Calculated properties

Crystal; Space group; System; Method; Remark; Result; experimental value
Fe2 Mn1 Pd1 Pt2; P4/mmm; with the lattice vectors of MnFe₂Pt₂Ni; GGA-PBEsol; -; net magnetic moment 1.7 μB/atom; -
Ga2 In2 Se3 Te3; Cm; -; PET-OMat-S+D3(BJ) (machine-learned potential); -; "shear modulus (Hill average) 13.00 GPa; Young's modulus (Hill average) 34.19 GPa; Poisson's ratio (Hill average) 0.315"; -
In5 S9 Sb1; P31m; -; r²SCAN+D3(BJ); -; volume 23 Å³/atom; -
C6H6S6; P21/c; +0.8% uniaxial strain along [010]; r²SCAN+D4; -; computed smallest direct gap 2.547 eV; -
As1 Sb2 Te1; C2/m; -; mTASK; -; density of states within about 0.4 eV of the Fermi level 0.476 states/eV per atom; -
KTi2NbO6; C2/m; -; r²SCAN; -; hole mass (harmonic mean over directions) 2.172 m_e; -
Ag1 Au3 Pd4 V4; C2; (001) in-plane biaxial strain of +1%; GGA-PBEsol; doubtful; "density of states within about 0.4 eV of the Fermi level 0.813 states/eV per atom; largest spin moment on one atom 0.923 μB; energy relative to the unstrained cell 2.064 meV/atom; mean in-plane stress, positive in tension 2.295 GPa"; -
mu-Ta₇Co₆; -; +3% uniaxial deformation along [0001], cell otherwise fixed; r²SCAN; doubtful; energy relative to the unstrained cell 15.80 meV/atom; -
Cd5 S3 Te2; Imm2; (010) in-plane biaxial strain of +1.5%; HSE; doubtful: two programs disagree under PBEsol; computed band gap 1.1 eV; CdS0.6Te0.4 (alloy): optical gap 1.54 eV (film, direct allowed transition, Tauc plot)
Ta; Im-3m; +1% biaxial strain in the (111) plane; r²SCAN; -; volume 18 Å³/atom; unstrained Ta (Im-3m): volume 18.01 Å³/atom (diffraction)
Al4 C1 O4; Cmc2₁; -; GW (G0W0@PBEsol); -; computed band gap 5.8 eV; -
Au1 Ba2 Br1 S2; R3̄m; -; SCAN; doubtful; hole mass (harmonic mean over directions) 2.921 m_e; -
Co3 Ta4; P6/mmm; -; MACE-MPA-0 (machine-learned potential); -; "shear modulus (Hill average) 82.89 GPa; Young's modulus (Hill average) 220.6 GPa; elastic constant C11 351.0 GPa; elastic constant C12 170.7 GPa; elastic constant C13 132.3 GPa; elastic constant C33 383.2 GPa"; -
S2 Se2 Ti1 Zr1; P3̄m1; -; rev-vdW-DF2; -; density of states within about 0.4 eV of the Fermi level 0.296 states/eV per atom; -
Cd1 Pb4 S5; I4; -; GGA-PBEsol; -; lowest optical phonon at the zone centre (negative if imaginary) 43.98 cm⁻¹; -
Cu4 Gd1 Sc1; Pmna; -; HSE; -; "density of states within about 0.4 eV of the Fermi level 0.533 states/eV per atom; spin polarisation near the Fermi level 2.01 %; largest spin moment on one atom 7.184 μB"; -